Computed values

We ran r²SCAN on BeAl2Te3Se in P1 (-1.5% uniaxial strain along [100]) and found that its a-axis length is 5.677 Å, its unit-cell parameter b is 5.810 Å, its c-axis length is 7.050 Å, its calculated density is 4.550 g/cm3, its average nearest-neighbor distance ⟨dNN⟩ is 2.407 Å and its shortest Te–neighbor distance in the first coordination shell is 2.468 Å.

We ran PBEsol+D3 on KRbNaInF6 in F-43m and found that its average electron effective mass is 0.57 m₀.

When Pb3HgSTe3 in R3m is calculated with PBE0, the calculated E_gap is 1.08 eV.

When In4Ga2NPSb4 in Pmm2 is calculated with r²SCAN, the average DOS within approximately ±0.4 eV of the Fermi level is 0.131 states/eV per atom and the frequency of the highest optical mode at Γ in the computed cell is 497.6 1/cm.

We ran HSE06+BSE on CaZr2TeO8 in Cmmm ((001) biaxial strain, ε = +3%) and found that its exciton binding energy (lowest direct state) is 0.767 eV and its n_BSE(589 nm) is 2.074.

We ran vdW-DF3-opt2 on K2CdZrO4 in I-4 (remark: doubtful) and found that its mh* (harmonic average over directions) is 3.000 m₀.

We ran HSE06 on CuPd2Sn in Fm-3m and found that its V/N is 15.5 Å³/atom.

When ordered Mg0.75Zn0.25O in Cmmm ((001) biaxial strain, ε = -1%) is calculated with rigid-ion Morse (force field), the total energy per atom referenced to zero strain is 2.094 meV per atom and the average of the two in-plane principal stresses (tension taken as positive) is -3.615 GPa.

We ran HSE06 on Sc3Ir2Cu in Cmmm (remark: doubtful: it includes the strain energy of another functional's geometry) and found that its formation enthalpy is -0.92 eV per atom.

When Ti6N in P-31m is calculated with PBEsol, the average DOS within approximately ±0.2 eV of the Fermi level is 0.883 states/eV per atom, the Hill shear modulus is 68.86 GPa, the Young's modulus (Voigt–Reuss–Hill average) is 177.6 GPa, the elastic constant C11 is 239.7 GPa, the elastic constant C12 is 91.44 GPa and the elastic constant C13 is 88.18 GPa.

When Cu2GaAlSe4 in I-42m is calculated with vdW-DF-cx, the V/N is 22.1 Å³/atom.

We ran r²SCAN+rVV10 on PdSe2 in P21/c ((001) biaxial strain, ε = -1%) and found that its V/N is 21.8 Å³/atom. As measured, unstrained PdSe2 (Pbca) has a volume of 21.20 Å³/atom (diffraction).

We ran HSE06 on InAl3P2Bi2 in Amm2 and found that its V/N is 27.0 Å³/atom.

We ran r²SCAN on GaAl2BN4 in I-4 and found that its a-axis length is 4.230 Å, its c-axis length is 8.385 Å, its calculated density is 4.217 g/cm3, its average nearest-neighbor distance ⟨dNN⟩ is 1.730 Å, its shortest Ga–neighbor distance in the first coordination shell is 1.932 Å and its first-shell Ga bond distance (max.) is 1.932 Å.

We ran PBEsol on FrK3Br4 in Cmmm and found that its incompressibility is 14 GPa.

We ran HSE06 on ordered In0.5Ga0.5As in Cm (at the lattice parameters of InGaSb2) and found that its calculated E_gap is 0.00 eV. As measured, In0.5Ga0.5As (alloy) has a band gap of 0.8 eV (polycrystal, 100 K, direct, n = 5e16 to 2.5e18 cm-3, photoconductivity).

When RbCaAt3 in P63/mmc is calculated with r²SCAN, the formation enthalpy is -1.80 eV per atom.

We ran LDA on BaO2 in Immm and found that its V/N is 17.2 Å³/atom. When BaO2 (I4/mmm) is measured, the volume is 16.52 Å³/atom (diffraction).

When Ti2Si in I4/mcm is calculated with LDA, the formation enthalpy is -0.73 eV per atom.

When Ge3Si6C in R3m is calculated with BEEF-vdW (remark: doubtful: it includes the strain energy of another functional's geometry), the formation enthalpy is 0.24 eV per atom.

We ran vdW-DF-cx on 2H-ZnS ((10-10) biaxial strain, ε = +2%) and found that its total energy per atom referenced to zero strain is 6.285 meV per atom and its average of the two in-plane principal stresses (tension taken as positive) is 2.442 GPa.

When ZnScTlSSe3 in P1 is calculated with WC, the mh* (harmonic average over directions) is 0.487 m₀.

When Sn5PbSiO8 in Imm2 is calculated with r²SCAN, the average electronic part of the relative permittivity is 5.022 and the orientationally averaged refractive index in the long-wavelength limit is 2.241.

When Zr8Co3Ni in P422 is calculated with r²SCAN, the calculated density is 7.305 g/cm3, the average nearest-neighbor distance ⟨dNN⟩ is 2.704 Å, the a-axis length is 6.336 Å, the c-axis length is 5.466 Å, the average distance between Co and its 10 nearest neighbours is 2.716 Å and the average distance between Ni and its 10 nearest neighbours is 2.737 Å.